ErNi4B (P6/mmm): theory against experiment

### Lattice constant c
| source | value | notes |
|---|---|---|
| DFT (PBE) | 6.934 Å | calculated |
| experiment | 6.932 Å | 295 K, powder XRD |
| experiment | 6.937 Å | 298 K |
| experiment | 6.936 Å | 298 K |

### Lattice constant a
| source | value | notes |
|---|---|---|
| DFT (PBE) | 4.94 Å | calculated |
| experiment | 4.957 Å | 298 K |